Computed values

Measurements on unstrained LiCl (Fm-3m) find an electronic permittivity of 2.8 (square of refractive index). GGA-PBE predicts that wurtzite LiCl (-2.4% biaxial strain in the (0001) plane) has a wavenumber of the lowest-lying optical phonon at the Brillouin zone centre (negative if imaginary) of 68.67 cm⁻¹ and a mean electronic dielectric constant ε_∞ of 2.476. Measurements on unstrained BiB3O6 (C2) find a refractive index of 1.7806 (at 589 nm, least principal value). Measurements on unstrained BiB3O6 (monoclinic, C2) find an electronic permittivity of 3.3 (single crystal, along c, 300 K, polarized IR reflectivity). GGA-PBEsol predicts that BIBO (BiB3O6) (-2.4% uniaxial strain along [001], other dimensions held) has a wavenumber of the lowest-lying optical phonon at the Brillouin zone centre (negative if imaginary) of 125.4 cm⁻¹, a mean electronic dielectric constant ε_∞ of 3.506 and a zero-frequency electronic refractive index (directional average) of 1.873.